Computed values

wurtzite CdTe [P63mc] | Stillinger-Weber (force field) | volume: 34 Å³ per atom [experiment: CdTe (F-43m): volume 34.01 Å³/atom (diffraction)]
Sn2Si5Ge [P3m1], +1% uniaxial strain along [11-20] | DFT-r2SCAN | volume: 24 Å³ per atom